Calculated properties

In2Al2NP3 (space group P3m1) by mTASK (remark: doubtful: the gap is so narrow that the bands may be crossed or inverted) => theoretical lowest direct band-gap energy E_dir 0.090 eV
ZrPt2S6 (space group C2/m), 2D sheet, 2L by HSE06+D3 (remark: doubtful: the cells may differ in a second way, such as a distortion that only some of them made, so their differences needn't come from the stated change) => theoretical lowest direct band-gap energy E_dir 2.188 eV
CdHgSSe (space group Pmn21), (100) surface, 10.6 Å film by DFT (LDA) => theoretical lowest direct band-gap energy E_dir 0.907 eV
(0 1 0)-oriented ordered AgTe0.5S1.5 surface (space group Cc), film 17.0 angstroms in thickness by DFT-PBEsol => theoretical lowest direct band-gap energy E_dir 1.108 eV
K2NaNbO4 (space group I-4), (100) surface, 11.4 Å film by HSE12s => theoretical lowest direct band-gap energy E_dir 4.857 eV
(1 0 0)-oriented ordered Mg0.4Cd0.6S0.8Se0.2 surface (space group Imm2), film 8.2 angstroms in thickness by DFT-HSE06 => theoretical lowest direct band-gap energy E_dir 3.076 eV
(0 1 0)-oriented ordered Sc0.4In0.4Ga0.2N surface (space group Immm), film 4.6 angstroms in thickness by DFT-HSE06 => theoretical lowest direct band-gap energy E_dir 1.949 eV
LaInOSe2 (space group Aem2), (110) surface, 7.9 Å film by DFT-HSE06 => theoretical lowest direct band-gap energy E_dir 2.340 eV
BaCrO4 (space group Cmcm) by TASK => theoretical lowest direct band-gap energy E_dir 3.361 eV [experimental value: BaCrO4 (Pnma): band gap = 2.63 eV]
(0 1 0)-oriented ordered InCl0.6I0.4 surface (space group C2/m), film 7.2 angstroms in thickness by DFT-HSE06 (remark: doubtful: the cell's symmetry or starting geometry may have kept it from a lower structure) => theoretical lowest direct band-gap energy E_dir 1.928 eV
(1 0 0)-oriented CoPSe surface (space group P2_1/c), film 11.1 angstroms in thickness by HISS => theoretical lowest direct band-gap energy E_dir 1.671 eV
(1 1 0)-oriented CdSbO2Cl surface (space group P2_1/m), film 9.9 angstroms in thickness by SG4 => theoretical lowest direct band-gap energy E_dir 2.517 eV
(0 0 1)-oriented Mg2SiO4 surface (space group Fddd), film 8.1 angstroms in thickness by HISS => theoretical lowest direct band-gap energy E_dir 5.846 eV [experimental value: bulk Mg2SiO4 (forsterite, Pnma): optical gap = 7.5 eV (single crystal, onset of absorption, possibly excitonic, band gap may be higher, optical transmission)]
SbS2 (space group C2/m), 2D sheet, 4L by HSE06+D3 => theoretical lowest direct band-gap energy E_dir 1.725 eV
(1 0 0)-oriented ordered In2S1.5Se1.5 surface (space group C2), film 4.9 angstroms in thickness by HSEsol => theoretical lowest direct band-gap energy E_dir 1.538 eV
HfSn2S4Se2 (space group C2/m), 2D sheet, 3L by HSE06+D3(BJ) => theoretical lowest direct band-gap energy E_dir 1.545 eV, hole effective mass (harmonic mean over directions) 0.258 m_0
(1 0 0)-oriented K2NaI3 surface (space group Immm), film 9.5 angstroms in thickness by DFT-PBEsol => theoretical lowest direct band-gap energy E_dir 3.401 eV
MgCd2Se2Te (space group P3m1) by WC => theoretical lowest direct band-gap energy E_dir 0.424 eV
Rb2YScS4, (11-20)-oriented film, t ≈ 8 Å, outermost Rb atoms replaced with Na by HSE12 => theoretical lowest direct band-gap energy E_dir 3.824 eV
BiSeBr (space group P3m1), 2D sheet, 2L by sX-LDA => theoretical lowest direct band-gap energy E_dir 1.853 eV, hole effective mass (harmonic mean over directions) 1.156 m_0 [experimental value: BiSeBr (Pnma): smallest direct gap = 1.54 eV (film, room-temperature photoluminescence peak)]
(1 1 0)-oriented Ba2CdAsBi surface (space group Cmc2_1), film 9.1 angstroms in thickness by HISS => theoretical lowest direct band-gap energy E_dir 1.068 eV
(1 0 0)-oriented ordered Hg0.6Zn0.4Te surface (space group Imm2), film 6.7 angstroms in thickness by r2SCAN+D4 => theoretical lowest direct band-gap energy E_dir 1.387 eV
BeAg2I4 (space group I-42m) by HISS => theoretical lowest direct band-gap energy E_dir 4.045 eV, hole effective mass (harmonic mean over directions) 0.611 m_0
(0 1 0)-oriented ordered ZnS0.2Se0.4Te0.4 surface (space group Cm), film 4.1 angstroms in thickness by HISS => theoretical lowest direct band-gap energy E_dir 3.773 eV
BaSrPBr (space group R3m) by DFT-HSE06 => theoretical lowest direct band-gap energy E_dir 2.227 eV
(1 0 0)-oriented Bi2Se3 surface (space group P2_1/m), film 21.7 angstroms in thickness by HSEsol => theoretical lowest direct band-gap energy E_dir 1.626 eV [experimental value: bulk Bi2Se3 (rhombohedral alpha, R-3m): band gap = 0.35 eV]
(1 0 0)-oriented ordered Cd0.5Zn0.5S surface (space group Pmn2_1), film 3.9 angstroms in thickness by vdW-DF-C09 => theoretical lowest direct band-gap energy E_dir 2.926 eV
K5HBr4 (space group I4/mmm) by DFT-HSE06 => theoretical lowest direct band-gap energy E_dir 4.691 eV
(11-20)-oriented SrZnBiH surface (space group P3m1), film 13.5 angstroms in thickness by HSE12 => theoretical lowest direct band-gap energy E_dir 1.952 eV
(11-20)-oriented delafossite ScCuO2 surface (space group R-3m), film 9.6 angstroms in thickness by vdW-DF3-opt2 => theoretical lowest direct band-gap energy E_dir 2.391 eV [experimental value: bulk ScCuO2 (3-layer polytype, R-3m): optical gap = 3.88 eV (powder, UV-vis absorption spectra)]
(0 1 0)-oriented Sr2GeO4 surface (space group Fddd), film 13.0 angstroms in thickness by DFT-HSE06 => theoretical lowest direct band-gap energy E_dir 4.154 eV
(11-20)-oriented LaSeF surface (space group P6_3/mmc), film 8.4 angstroms in thickness by TPSS => theoretical lowest direct band-gap energy E_dir 2.155 eV [experimental value: bulk LaSeF (P63/mmc): band gap = 2.81 eV (powder, diffuse reflectance)]